Q: What does GGA-PBEsol give for a neutral N vacancy (site 1 of 2) in beta-Si3N4 (space group P63/m) (28-atom cell)?
A: The computed widest gap near the Fermi level is 1.164 eV and the computed gap between filled and empty levels is 0.000 eV.
Experimentally, undoped Si3N4 (amorphous) has a band gap of 5.0 eV (stoichiometric).

Q: What does LDA give for Ge3SSeTe (space group P3m1)?
A: The computed widest gap near the Fermi level is 0.362 eV and the computed gap between filled and empty levels is 0.362 eV.

Q: What does LDA give for substitutional Te on the Se site (site 3 of 4) in ordered In0.25Ga0.75Se (space group P3m1) (substitution level 1/16)?
A: The computed widest gap near the Fermi level is 0.303 eV and the computed gap between filled and empty levels is 0.303 eV.

Q: What does PBE+D3 give for substitutional Bi on the Te site (site 1 of 2) in GaInSeTe (space group P1) (substitution level 1/8)?
A: The computed widest gap near the Fermi level is 0.233 eV and the computed gap between filled and empty levels is 0.000 eV.

Q: What does HSE06@PBE give for substitutional Te on the I site (4-fold site) in caesium triiodide (space group Pnma) (substitution level 1/24)?
A: The computed widest gap near the Fermi level is 1.215 eV, the computed gap between filled and empty levels is 0.919 eV, the net spin moment of the cell is 1 μB and the largest spin moment on one atom is 0.154 μB.
When undoped CsI3 (Pnma) is measured, the band gap is 1.79 eV (single crystal).

Q: What does PBE+D3 give for ordered Hg0.25Zn0.75Te (space group P3m1)?
A: The computed widest gap near the Fermi level is 0.504 eV and the computed gap between filled and empty levels is 0.504 eV.

Task: estimate the HSE06 result for Ce substituting for Si (site 2 of 2) in GeSi5N8 (space group I-4) (1 in 10).
Answer: computed widest gap near the Fermi level 2.482 eV and computed gap between filled and empty levels 2.482 eV

Task: estimate the r²SCAN result for substitutional As on the S site (next to 3 Cd and 1 Hg) in ZnHgCdS3 (space group Cm) (substitution level 1/18).
Answer: computed widest gap near the Fermi level 0.855 eV and computed gap between filled and empty levels 0.000 eV

Task: estimate the HSE06 result for ordered Sn0.5Si0.5O2 (space group Cmmm) (+2% (001) epitaxial strain, {001} in tetragonal indexing).
Answer: computed widest gap near the Fermi level 3.683 eV and computed gap between filled and empty levels 3.683 eV

Task: estimate the GGA-PBE result for substitutional Se on the Te site in cubic dirubidium telluride (substitution level 1/8).
Answer: computed widest gap near the Fermi level 1.872 eV and computed gap between filled and empty levels 1.872 eV
In the lab, undoped Rb2Te (phase not stated) shows a band gap of 3.3 eV.

Task: estimate the GGA-PBE result for substitutional Ti on the Y site in YLiS2 (space group R-3m) (dopant: Ti, 14.3%).
Answer: computed widest gap near the Fermi level 1.447 eV and computed gap between filled and empty levels 0.104 eV

Q: What does r²SCAN give for rock salt NaCl?
A: The computed widest gap near the Fermi level is 6.024 eV and the computed gap between filled and empty levels is 6.024 eV.
Experiment gives NaCl (Fm-3m) a band gap of 8.5 eV (NaCl structure, approximate value).

Q: What does PBEsol0 give for a neutral Pb vacancy in PbZnS2 (space group P63mc) (32-atom cell) (remark: doubtful: the moment doesn't fit the electron count, so bands are partly filled on this k-mesh)?
A: The computed widest gap near the Fermi level is 1.399 eV, the computed gap between filled and empty levels is 0.000 eV, the net spin moment of the cell is 1.5 μB and the largest spin moment on one atom is 0.170 μB.

Task: estimate the r²SCAN result for substitutional I on the Se site in LaNaOSe (space group R3m) (substitution level 1/13).
Answer: computed widest gap near the Fermi level 2.369 eV and computed gap between filled and empty levels 0.000 eV

Task: estimate the HSE06@PBE result for rutile tin(IV) oxide (with -0.8% equibiaxial strain applied parallel to (001)).
Answer: computed widest gap near the Fermi level 2.813 eV and computed gap between filled and empty levels 2.813 eV
In experiments on unstrained SnO2 (P42/mnm), the band gap is 3.47 eV (298 K).

Task: estimate the LDA result for a neutral Se-on-Te antisite in MoSeTe (space group P-6m2) (simulation box of 24 atoms).
Answer: computed widest gap near the Fermi level 0.585 eV and computed gap between filled and empty levels 0.585 eV